Computed values

Bi at the Te position (Bi(Te)) (site 1 of 3) in Ag2 Sn1 Te3 in #43 (1 of 12 replaced) was studied in r2SCAN+D3(BJ), where its substitution energy equals 0.73 eV.

Within TASK, Ir at the Te position (Ir(Te)) (6-fold site) in O9 Te4 in #148 (1 of 16 replaced) is found to have a net spin moment of the cell of 3 μB and a largest spin moment on one atom of 1.556 μB.

Within DFT (r2SCAN), Ca2 Hf1 O6 Pb1 in #14 (remark: doubtful) is found to have a hole mass (harmonic mean over directions) of 1.201 m_e.

Within hybrid DFT (HSE06), Pd2 Sc3 Zn1(110) in #123 (film thickness 4.7 Å) (remark: doubtful) is found to have a density of states within about 0.2 eV of the Fermi level of 0.557 states/eV per atom.

Ga at the Sn position (Ga(Sn)) in Se4 Sn1 Zr1 in #82 (1 of 5 replaced) was studied in DFT (PBEsol), where its substitution energy equals 0.43 eV.

A neutral Al-on-Mo antisite defect (Al(Mo)) in Al5 Mo1 Nb1 Ti1 in #123 (32-atom cell, μ_i = μ_i(pure element)) was studied in LAK (remark: doubtful: it includes the strain energy of another functional's geometry), where its formation energy equals -0.80 eV.

The (100) surface of ZrPd2Au in I4/mmm (4.0 Å film) was studied in DFT (r2SCAN), where its mean distance to the nearest neighbour equals 2.752 Å, its distance between the film's outermost nuclei equals 2.482 Å and its shortest distance between two atoms equals 2.730 Å.

Within PBEsol+DMFT, Sn at the Ge position (Sn(Ge)) in Fe1 Ge1 Mn2 N1 in #140 (1 of 8 replaced) is found to have a largest lasting moment of a d shell in the paramagnet of 1.151 μB and a largest instantaneous moment of a d shell of 2.255 μB.

A neutral Ca vacancy in a sheet of CaMnCl6 (32-atom cell) was studied in hybrid DFT (HSE06) (remark: doubtful), where its calculated widest gap near the Fermi level equals 1.190 eV.

Cu2 O5 Y2(010) in #12 (film thickness 7.8 Å) was studied in DFT (PBEsol), where its electron affinity equals 4.38 eV.

Within DFT (PBEsol), V2Co2SiGe in P-4m2 is found to have a volume of 13.1 Å³ per atom.

As at the Ge position (As(Ge)) (site 1 of 3) in Ge4 Ni2 Ti1 Zr1 in #99 (1 of 16 replaced) was studied in DFT-LDA, where its density of states within about 0.4 eV of the Fermi level equals 0.685 states/eV per atom.

PbZrO3 in R3c was studied in MACE-MPA-0 (machine-learned potential), where its formation energy equals -2.60 eV per atom.

Within DFT (PBEsol), Co1 Ni3 Sc4(110) in #123 (film thickness 4.4 Å) is found to have a mean distance to the nearest neighbour of 2.449 Å, a distance between the film's outermost nuclei of 2.356 Å and a shortest distance between two atoms of 2.420 Å.

Co3 Ni2 Ru1 Si4 in #10 was studied in MACE-MPA-0 (machine-learned potential), where its shear modulus (Hill average) equals 76.77 GPa, its Young's modulus (Hill average) equals 204.6 GPa, its highest zone-centre vibration of the computed cell equals 415.4 cm⁻¹, its Poisson's ratio (Hill average) equals 0.332, its longitudinal speed of sound in a polycrystal equals 6.667 km/s and its transverse speed of sound in a polycrystal equals 3.341 km/s.

Ag5 Cu1(110) in #123 (film thickness 4.0 Å) was studied in HISS (remark: doubtful), where its density of states within about 0.2 eV of the Fermi level equals 0.263 states/eV per atom.

Ga2 O7 V2(110) in #12 (film thickness 4.9 Å) was studied in HISS (remark: doubtful: the cells may be in different spin or electronic states, so their differences needn't come from the stated change), where its calculated band gap equals 3.20 eV.

Within DFT (r2SCAN), Cu at the Au position (Cu(Au)) (site 3 of 3) in Au4 Ca2 Ga3 Sn1 in #21 (1 of 12 replaced) is found to have a density of states within about 0.4 eV of the Fermi level of 0.370 states/eV per atom.

Within DFT (r2SCAN), As2 Ba3 Ca3 P4 in #189 is found to have a lattice constant a of 8.073 Å and a lattice constant c of 6.299 Å.

Within DFT (r2SCAN), Sc2AlIn3Te8 in C2/m is found to have a volume of 32.8 Å³ per atom.

Within DFT (PBEsol), Zn at the Ga position (Zn(Ga)) (site 3 of 3) in Al3 As2 Ga3 P4 in #8 (1 of 9 replaced) is found to have a substitution energy of 0.88 eV.

Ga1 In2 Mg6 in #189 was studied in DFT (PBEsol) (remark: doubtful), where its density of states within about 0.4 eV of the Fermi level equals 0.326 states/eV per atom.

Si at the C position (Si(C)) (site 1 of 2) in C3 Hf4 O1 in #65 (1 of 12 replaced) was studied in hybrid DFT (HSE06), where its substitution energy equals 4.38 eV.

Within SevenNet-0+D3(BJ) (machine-learned potential), Sb at the P position (Sb(P)) in Au1 Ca1 P1 in #194 (1 of 8 replaced) is found to have a substitution energy of 0.59 eV.

Within r2SCAN+SOC, neutral interstitial N (Nᵢ) in Al6 Ir5 Rh1 in #65 (36-atom simulation cell) is found to have a density of states within about 0.4 eV of the Fermi level of 0.242 states/eV per atom.

rutile VO₂ was studied in DFT (r2SCAN), where its volume equals 9.7 Å³ per atom. As measured, it has a volume of 9.77 Å³/atom (diffraction).

Within MACE-MPA-0 (machine-learned potential), Co2 Ni1 Ti3 in #15 is found to have a formation energy of -0.36 eV per atom.

Within DFT (PBEsol), LaPtGa2Ge in Fmm2 is found to have a volume of 19.8 Å³ per atom.

Pb at the Ti position (Pb(Ti)) in gamma-TiAl in #123 (1 of 16 replaced) was studied in hybrid DFT (HSE06), where its density of states within about 0.4 eV of the Fermi level equals 0.535 states/eV per atom.

Within DFT-LDA, a neutral vacancy on the Te sublattice (V(Te)) (site 2 of 3) in a sheet of S1 Sb6 Te8 (30-atom cell, μ_i = μ_i(pure element)) (remark: doubtful: it includes the strain energy of another functional's geometry) is found to have a formation energy of 2.35 eV.

Within DFT (r2SCAN), Co4 Ni2 Pt1 in #160 is found to have a density of states within about 0.2 eV of the Fermi level of 0.958 states/eV per atom, a spin polarisation near the Fermi level of -70.79 % and a largest spin moment on one atom of 2.016 μB.

Within DFT (r2SCAN), In substituting for Ga in Ca2Mg3Ga in R-3m (1 in 4) is found to have a density of states within about 0.4 eV of the Fermi level of 0.563 states/eV per atom.